First-principles data

[r2SCAN meta-GGA] Pb4Se3Te in C2/m: volume per atom = 31.0 Å3/atom
[r2SCAN meta-GGA] Au6LuY in Pmm2: volume per atom = 19.4 Å3/atom
[DFT (PBEsol)] Hg4MgSTe4 in Cm: volume per atom = 32.5 Å3/atom
[PET-MAD-S 1.6+D3(BJ) (machine-learned potential)] Ga4SSeTe2 in Pm: volume per atom = 26.6 Å3/atom
[r2SCAN+SOC] AuBiSn in F-43m: volume per atom = 27.3 Å3/atom
[r2SCAN meta-GGA] LaRu2Sb2 in Fmmm: volume per atom = 22.0 Å3/atom
[r2SCAN+D3(BJ)] Br2Se2Zr in P-1: volume per atom = 28.0 Å3/atom
[PET-OMat-S (machine-learned potential)] Ge5Si3 in Cm: volume per atom = 22.4 Å3/atom
[DFT (PBEsol)] AlGaIn2Ni12 in I4/mmm: volume per atom = 11.7 Å3/atom
[MACE-MPA-0 (machine-learned potential)] Pt2Ni2GeTi in P4mm: volume per atom = 14.3 Å3/atom
[PET-MAD-S 1.6 (machine-learned potential)] MgCd2S2Te in P3m1: volume per atom = 27.5 Å3/atom
[r2SCAN meta-GGA] C2N2NbTi3 in R3m: volume per atom = 10.1 Å3/atom
[r2SCAN meta-GGA] CuPt4RhTi6 in I4/mmm: volume per atom = 15.0 Å3/atom
[r2SCAN meta-GGA] Al3GaPSb3 in Pm: volume per atom = 27.1 Å3/atom
[DFT (PBEsol)] As4CdSn2Zn in P1: volume per atom = 26.5 Å3/atom
[DFT (PBEsol)] MoRh2 in Pnma: volume per atom = 14.0 Å3/atom
[HSE06 hybrid DFT] Pb2SeTe in R3m: volume per atom = 33.4 Å3/atom
[EAM (force field)] Cu4NiPt4 in I4/mmm: volume per atom = 12.5 Å3/atom
[DFT (PBEsol)] teepleite (BClH4Na2O4): volume per atom = 10.4 Å3/atom [experimental value: volume 10.64 Å³/atom (diffraction)]
[r2SCAN meta-GGA] AgAu5Pd6 in P2/m: volume per atom = 16.1 Å3/atom
[OFR2] PdInPb in Ima2: volume per atom = 21.4 Å3/atom
[PET-MAD-S 1.6 (machine-learned potential)] AlCuSSe in Ama2: volume per atom = 19.9 Å3/atom
[rVV10] S4Sb6Se2Te3 in Cm: volume per atom = 29.0 Å3/atom
[BLYP] CrCs2F6 in Fm-3m: volume per atom = 21.5 Å3/atom [experimental value: volume 20.40 Å³/atom (diffraction)]